Q: What does r2SCAN+rVV10 give for HfZr₂PtAuNiAl₃ (Imm2)?
A: The formation energy is -0.83 eV/atom.

Q: What does r2SCAN meta-GGA give for SrLa2Al2Ge4 (Cm)?
A: The formation energy is -0.66 eV/atom.

Q: What does PET-MAD-S 1.6+D3(BJ) (machine-learned potential) give for ordered Mg₀.₂Hg₀.₈Se (I4̄m2)?
A: The formation energy is -0.49 eV/atom.

Q: What does r2SCAN+SOC give for Au₈Al (I4/mmm)?
A: The formation energy is -0.10 eV/atom.

Task: estimate the HSE06 hybrid DFT result for Nb5GaSn2 (C2/c) (remark: doubtful: it includes the strain energy of another functional's geometry).
Answer: formation energy -0.35 eV/atom

Q: What does r2SCAN+rVV10 give for a sheet of InSiS3 (C2/m) (1 layer) (remark: doubtful: it includes the strain energy of another functional's geometry)?
A: The formation energy is -0.69 eV/atom.

Q: What does MACE-MPA-0+D3(BJ) (machine-learned potential) give for lithium tantalate (LiTaO₃) (Cmcm)?
A: The formation energy is -2.70 eV/atom.
When LiTaO3 (rhombohedral, R3c) is measured, the formation enthalpy is -1416 kJ/mol (powder, 298 K, oxide melt solution calorimetry with thermochemical cycle).

Task: estimate the r2SCAN meta-GGA result for Zr₂Se₃ (R3̄).
Answer: formation energy -1.57 eV/atom